First-principles data

As measured, SnO2 (P42/mnm) has a band gap of 3.7 eV (rutile). According to HSE03, rutile SnO2 (P42/mnm) has a calculated band gap of 2.50 eV.
According to PBE+rVV10L, tetragonal WMo (I4_1/amd, no. 141) (remark: doubtful: it includes the strain energy of another functional's geometry) has an energy relative to the Cmmm order of -0.009 meV/atom.
At the r2SCAN meta-GGA level, rhombohedral Zr3Si3N8 (R3, no. 146) shows a mean electron mass of 0.99 m_e.
At the PBE0 level, rhombohedral Na2NbAsO6 (R32, no. 155) shows a calculated smallest direct gap of 4.050 eV.
According to SevenNet-l3i5 (machine-learned potential), Cs2CuInBr6 (P4/mmm) has a shear modulus (Hill average) of 10.48 GPa, a Young's modulus (Hill average) of 27.01 GPa, an elastic constant C11 of 42.74 GPa, an elastic constant C12 of 16.49 GPa, an elastic constant C13 of 15.31 GPa and an elastic constant C33 of 22.42 GPa.
At the DFT (PBEsol) level, rhombohedral HPTe3 (R-3, no. 148) shows an energy of formation of 0.29 eV/atom.
According to PET-OMat-S (machine-learned potential), rhombohedral Zr3Ge3N8 (R3, no. 146) has a lowest optical phonon at the zone centre (negative if imaginary) of 90.51 cm⁻¹.
According to MACE-MPA-0 (machine-learned potential), orthorhombic CoCu3Al3 (Imm2, no. 44) (biaxially strained by +1.5% in the (100) plane) has an energy relative to the unstrained cell of 3.406 meV/atom and a mean in-plane stress, positive in tension of 2.839 GPa.
According to DFT (PBE), a sheet of Ge2AsP (+1.5% biaxial strain in its plane) (remark: doubtful) has an ionization energy of 5.40 eV.
At the DFT (PBEsol) level, tetragonal Sr2HfMnO6 (P4/mmm, no. 123) (-3% [001] uniaxial strain, lateral dimensions fixed) (remark: not the ground state) shows a calculated band gap of 0.00 eV.
According to r2SCAN meta-GGA, tetragonal PbZnSnSe4 (I-4, no. 82) ([001] axis strained uniaxially by +1%) has a volume of 31.6 Å³/atom.
According to PBE+D3(BJ), monoclinic CdZnGa4O8 (C2/m, no. 12) (biaxially strained by +1% in the (001) plane) has a mean electron mass of 0.18 m_e.
At the PBE+D3(BJ) level, a sheet of In6Se5S (+2% uniaxial strain along a shortest lattice vector) (remark: doubtful) shows an ionization energy of 5.76 eV.
At the DFT (PBEsol) level, monoclinic PdCoTe2Se2 (P2/m, no. 10) shows an energy of formation of -0.32 eV/atom.
Experimentally, Cs2CuF6 (Fm-3m) has a volume of 19.41 Å³/atom (diffraction). According to PET-OMat-S (machine-learned potential), cubic Cs2CuF6 (Fm-3m, no. 225) has a volume of 20.9 Å³/atom.
At the PBE+D3(BJ) level, monoclinic In6TeSSe4 (Cm, no. 8) (-3.6% (001) biaxial strain, out-of-plane dimension fixed) shows a calculated band gap of 0.75 eV.
At the DFT (PBE) level, tetragonal HfZrNb2O8 (P-4m2, no. 115) shows a lattice constant a of 3.586 Å, a lattice constant c of 10.32 Å, a density of 7.301 g/cm³, a mean distance to the nearest neighbour of 2.055 Å, a shortest distance from Nb to its first shell of neighbours of 2.041 Å and a longest distance from Nb to its first shell of neighbours of 2.044 Å.
At the rev-vdW-DF2 level, MoReSe4 (P-6m2) shows a volume of 20.3 Å³/atom.
According to r2SCAN meta-GGA, tetragonal HgSn4S2Te3 (I4mm, no. 107) (P = 1 GPa) has a lattice constant a of 4.257 Å, a lattice constant c of 31.38 Å, a density of 6.556 g/cm³, a mean distance to the nearest neighbour of 2.867 Å and a mean distance from the Hg site to its first shell of neighbours of 3.014 Å.
According to HSE06 hybrid DFT, rhombohedral KLiTa2O6 (R3, no. 146) (+1.5% (0001) biaxial strain, out-of-plane dimension fixed) has a calculated smallest direct gap of 4.057 eV.
At the DFT (PBE) level, tetragonal ZrHfN2 (P4/mmm, no. 123) (lattice parameters set to ZrTiN2 values) shows an elastic constant C13 of 148.4 GPa, an elastic constant C33 of 803.9 GPa, an elastic constant C44 of 127.0 GPa, a Poisson's ratio (Hill average) of 0.277, a longitudinal speed of sound in a polycrystal of 7.353 km/s and a transverse speed of sound in a polycrystal of 4.084 km/s.
According to SevenNet-0 (machine-learned potential), trigonal Au5HgSbO6 (P-31c, no. 163) has a lowest optical phonon at the zone centre (negative if imaginary) of -29.25 cm⁻¹.
According to GW (G₀W₀@PBE), Y2Se2Te (I-4m2) (at 6 GPa) (remark: doubtful: the step to a band edge, which was taken from another method's bands, may not hold here) has a calculated band gap of 0.96 eV.
At the DFT (PBEsol) level, Al2CS (R3m) shows a calculated smallest direct gap of 1.634 eV.
According to rev-vdW-DF2, monoclinic PtMoS4 (P2/m, no. 10) (P = 1 GPa) has a longest distance from Mo to its first shell of neighbours of 2.431 Å and a change in volume of -2.306 %.
At the GFN1-xTB (tight binding) level, trigonal GeSi4C5 (P3m1, no. 156) (biaxially strained by +0.5% in the (0001) plane) shows a calculated smallest direct gap of 2.928 eV.
According to SevenNet-l3i5 (machine-learned potential), hexagonal Mg4AsI5 (P-62m, no. 189) has a lowest optical phonon at the zone centre (negative if imaginary) of -129.2 cm⁻¹.
According to DFT (PBEsol), orthorhombic SrMgO2 (Pnma, no. 62) has a density of 4.552 g/cm³, a mean distance to the nearest neighbour of 2.160 Å, a lattice constant a of 5.690 Å, a lattice constant b of 3.404 Å, a lattice constant c of 10.84 Å and a mean distance from the Mg site to its 4 nearest neighbours of 2.072 Å.
Experiment gives unstrained CdSe (P63mc) a volume of 28.05 Å³/atom (diffraction). At the DFT (PBEsol) level, cubic cadmium selenide (F-43m, no. 216) (biaxially strained by -1.5% in the (111) plane) shows a volume of 27.8 Å³/atom.
At the DFT (PBEsol) level, trigonal Zr2CoCuSn2 (P3m1, no. 156) shows an energy of formation of -0.53 eV/atom.
At the PET-OMat-S (machine-learned potential) level, CrAu7 (Fm-3m) shows a bulk modulus of 85 GPa.
According to SevenNet-0 (machine-learned potential), cubic ErHgSn (F-43m, no. 216) (remark: without LO-TO splitting) has a top optical phonon of 119 cm-1.